Task: estimate the SevenNet-l3i5 (machine-learned potential) result for LaLuF6 (P2/m, monoclinic) (+2.4% axial strain in the [010] direction).
Answer: mean atomic volume 16.1 Å^3/atom

Q: What does PBEsol give for NbMo (Cmm2, orthorhombic)?
A: The mean atomic volume is 16.3 Å^3/atom.

Task: estimate the r²SCAN+rVV10 result for In2TeSe (R3m, rhombohedral) (at p = 4 GPa).
Answer: mean atomic volume 29.2 Å^3/atom

Q: What does PBE give for NaLi2F3 (Immm, orthorhombic) (at p = 1.5 GPa)?
A: The mean atomic volume is 9.9 Å^3/atom.

Q: What does PBE give for Si2N2O (disilicon dinitride oxide) (Cmc21, orthorhombic) (-0.5% axial strain in the [001] direction)?
A: The mean atomic volume is 12.1 Å^3/atom.
Experiment gives unstrained Si2N2O (Cmc21) a volume of 11.76 Å³/atom (diffraction).

Task: estimate the PBE result for SnGeO4 (Cmmm) (+1.5% uniaxial strain along [001]).
Answer: mean atomic volume 11.5 Å^3/atom

Q: What does PBEsol give for SnGe2S3 (P3m1, trigonal)?
A: The mean atomic volume is 20.6 Å^3/atom.

Q: What does PET-OMat-S (machine-learned potential) give for Zn2Al2O5 (P63/mmc, hexagonal) (at p = 12 GPa)?
A: The mean atomic volume is 9.9 Å^3/atom.

Q: What does r²SCAN give for RbNiI3 (P63/mmc, hexagonal)?
A: The mean atomic volume is 37.3 Å^3/atom.

Q: What does PET-OMat-S (machine-learned potential) give for Zn5S3Se2 (R3m)?
A: The mean atomic volume is 21.5 Å^3/atom.

Q: What does PET-OMat-S (machine-learned potential) give for In2Ga2N3As (R3m)?
A: The mean atomic volume is 16.6 Å^3/atom.

Task: estimate the SevenNet-0 (machine-learned potential) result for ZrW2TiSi4 (Pmm2, orthorhombic) ((100) in-plane biaxial strain of +1%).
Answer: mean atomic volume 15.8 Å^3/atom